Simulation summary

In experiments on NbPS (Immm), the band gap is 0 eV (a metal, no gap). With GGA-PBE, we obtain for NbPS (Immm, #71) a calculated band gap of 0.0 eV.
With r2SCAN meta-GGA, we obtain for AcUO$_{4}$ (P4/mmm, #123) a D$_{calc}$ of 10.08 g/cc, an E$_{hull}$ (compound itself excluded from the hull) of 117 meV atom⁻¹, a cohesive energy E$_{c}$ of 7.01 eV/atom and a total density of states (TDOS) at E$_{F}$ of 0.20 per eV per atom.
With DFT-LDA, we obtain for LaMg$_{2}$ (Fd$\bar{3}$m, #227) a net spin moment of 0.0 μB/atom.
With r2SCAN meta-GGA, we obtain for CsIr$_{2}$Si$_{2}$ (I4/mmm, #139) an average volume per atom of 24 Å^3/atom.
Calculations on the (111) surface of RhIrP (F-43m) with RPBE yield a RPBE-calculated hydrogen adsorption energy ΔE_H* of -0.13 eV, a RPBE-calculated sulfur adsorption energy ΔE_S* of -0.85 eV and a hydrogen adsorption energy minus sulfur adsorption energy calculated with the RPBE functional of 0.72 eV.
In the lab, Y2O2S (trigonal, P-3m1) shows a density of 4.86 g/cm³ (293 K). With r2SCAN meta-GGA, we obtain for Y2O2S (P63/mmc) a D$_{calc}$ of 4.86 g/cc and a cohesive energy E$_{c}$ of 6.88 eV/atom.
With VASP (PBE+U), we obtain for an impurity atom of magnesium in the Al$_{14}$Ga$_{22}$N$_{36}$ lattice a transition level referenced to the VBM of 0.4326 eV, a log10 hole capture coefficient of -4.69 cm³/s, a photoluminescence energy of 3.22 eV and a radiative electron capture coefficient of 0.592 10⁻¹³ cm³/s.
With r2SCAN meta-GGA, we obtain for La$_{2}$C$_{2}$Cl (Imma, #74) a formation energy of -1.0 eV/atom.
Calculations on CeIr$_{2}$B$_{2}$ (Fddd, #70) with r2SCAN meta-GGA yield a D$_{calc}$ of 12.05 g/cc, an E$_{hull}$ (compound itself excluded from the hull) of -35 meV atom⁻¹, a cohesive energy E$_{c}$ of 6.95 eV/atom and a total density of states (TDOS) at E$_{F}$ of 0.53 per eV per atom.
With r2SCAN+rVV10, we obtain for KCuZrSe3 (Cmcm) a formation energy of -1.3 eV/atom.
With r2SCAN+rVV10, we obtain for Rb$_{3}$TlCl$_{4}$ (Im$\bar{3}$m, #229) an average volume per atom of 29 Å^3/atom.
With r2SCAN+rVV10, we obtain for Ag$_{3}$ICl$_{2}$ (Cmcm, #63) a net spin moment of 0.0 μB/atom.
With r2SCAN meta-GGA, we obtain for the (001) surface of ZrIr5AuAl3 (P4/mmm) a surface energy γ of 2.5 J m⁻².
Calculations on spinel tritin tetranitride with r2SCAN+rVV10 yield a formation energy of 0.0 eV/atom.
With a learned potential, which relaxed it where DFT didn't, we obtain for SrZn$_{2}$O$_{3}$ (Pna2$_{1}$, #33) a volume after relaxation with a machine-learning potential only of 13.67 Å^3/atom, an energy of formation from structural optimisation using only a machine-learning force field of -2.203 eV/atom and an energy above hull after MLIP-only relaxation of 25 meV atom⁻¹.
Calculations on a crystal of WSe$_{2}$ grown at anion share 0.5 and a temperature of 600 °C, with arsenic doping of 10^18 per cm³ with VASP (PBEsol) yield a log10 of the hole concentration in cm⁻³ of 17.78, an acceptor ionization energy of 0.0789 eV and a dopant chemical potential relative to saturation of -0.0213 eV.
Calculations on HfO2: monoclinic HfO2 with 1 Si and 2 H added, and 1 Hf and 1 O removed, in charge state −2, structure f1773b with our DFT code (PBEsol) yield an energy relative to the initial configuration of -0.67 eV.
Calculations on CuCdI$_{3}$ (P$\bar{3}$m1, #164) with DD-r2SCANH with spin-orbit coupling yield a DD-r2SCANH minimum direct gap minus fundamental gap of 0.47 eV.
With r2SCAN+U, we obtain for Bi2MnO6 (P312) a D$_{calc}$ of 7.90 g/cc and an E$_{hull}$ (compound itself excluded from the hull) of 36 meV atom⁻¹.
With r2SCAN+rVV10, we obtain for CsPd$_{3}$Pb$_{5}$ (P6/mmm, #191) a net spin moment of 0.0 μB/atom.
Experimentally, CaAl2 (Fd-3m) has a density of 2.405 g/cm³ (X-ray density). Calculations on C15 CaAl$_{2}$ with GGA-PBE yield a D$_{calc}$ of 2.43 g/cc, a cohesive energy E$_{c}$ of 3.25 eV/atom and a total density of states (TDOS) at E$_{F}$ of 0.45 per eV per atom.
With our DFT code (PBEsol), we obtain for Si: silicon with 1 B, 1 O and 1 H added, and 2 Si removed, structure 47f078 an energy relative to the initial configuration of -0.30 eV.
With r2SCAN+rVV10, we obtain for BaPbSnF6 (Cmcm) a formation energy of -3.1 eV/atom.
Calculations on MgMo2Ga4 (I4/mmm) with r2SCAN meta-GGA yield an average volume per atom of 16 Å^3/atom.
With GGA-PBEsol, we obtain for a He interstitial (He$_{i}$) in Ti$_{3}$Ge (I$\bar{4}$, #82) a binding energy of a single interstitial He atom of -1.54 eV, a volume change on inserting one He atom of 3.8 Å³ and a change in total magnetization of the cell upon insertion of one He atom of 0.00 μB.
Calculations on CeRh$_{6}$Si$_{4}$ (P$\bar{6}$m2, #187) with the Hubbard-I limit (on PBEsol, with multiplets scaled to measurement) yield a Hubbard-I f-ion valence of 3 and an energy to transfer an electron from the valence band to the f shell (Hubbard-I) of 4.4 eV.
Calculations on the (010) surface of LaRe4Si2 (Cmmm) (another cut) with GGA-PBE yield a work function of 2.2 eV.
With HSE06 with PBEsol spin-orbit shift and charged-cell correction, we obtain for Al-doped 4H-SiC (10^18 cm⁻³) grown at 1600 °C with an anion share of 1 an acceptor ionization energy of 0.213 eV.
With r2SCAN meta-GGA, we obtain for rutile PtO2 (P42/mnm) an average volume per atom of 11 Å^3/atom.
Calculations on Br|Si3|Br with 12.5×10¹² holes per cm² with VASP (PBE, rigid bands) yield a Stark shift ΔE$_{g}$ of -24 meV, a V$_{g}$ of -1.52 V and a capacitive effective thickness of 1.48 nm.
Calculations on RbGaO$_{2}$ (I$\bar{4}$2d, #122) with HSE06 hybrid DFT yield a calculated lowest direct bandgap of 4.89 eV.
With r2SCAN meta-GGA, we obtain for CaLaPtGe (Amm2, #38) a D$_{calc}$ of 7.32 g/cc, an E$_{hull}$ (compound itself excluded from the hull) of 63 meV atom⁻¹, a cohesive energy E$_{c}$ of 4.88 eV/atom and a total density of states (TDOS) at E$_{F}$ of 0.48 per eV per atom.